Computed values

## MnP-type NiGe, +1% isotropic strain within the (010) plane
PBE results
cell length a: 5.445 Å
cell parameter along the b axis: 3.443 Å
length of lattice vector c: 5.896 Å
theoretical density: 7.892 g/cm³
avg. NN distance rNN: 2.359 Å
shortest bond length from Ni to its first coordination sphere: 2.359 Å
observed: NiGe (Pnma): a = 5.381, b = 3.428, c = 5.811 Å (diffraction, on the paper's own axes)

## Ti2AlCuO6 in R3, ε_biax = -2.25% in the (0001) plane, all other strains zero
r2SCAN results
remark: doubtful
average ε∞: 8.692
zero-frequency electronic refractive index (directional average): 2.948

## zinc-blende GaN in F-43m, +1% [111] uniaxial strain
RPBE results
calculated VBM–CBM gap: 1.7 eV
observed: unstrained GaN (cubic, F-43m): band gap 3.3 eV

## Zr2N2S in P63/mmc, at 3 GPa
PET-MAD-S 1.6+D3(BJ) (machine-learned potential) results
volume per atom: 14 A^3/atom
observed: Zr2N2S (P63/mmc) at ambient pressure: volume 14.47 Å³/atom (diffraction)